HSE12 gives RhPt2Al3 (P4/mmm, no. 123) a volume of 14 Å^3/atom.
DFT-r2SCAN gives LaCu4In (F-43m, no. 216) (+1% biaxial strain in the (001) plane) a volume of 17 Å^3/atom.
DFT (LDA) gives rock-salt SnTe (Fm-3m) a volume of 30 Å^3/atom. When SnTe (Fm-3m) is measured, the volume is 31.45 Å³/atom (diffraction).
DFT-PBEsol gives Fe3CoSn8 (P422, no. 89) (remark: not the ground state; doubtful: the cell isn't fully relaxed) a volume of 18 Å^3/atom.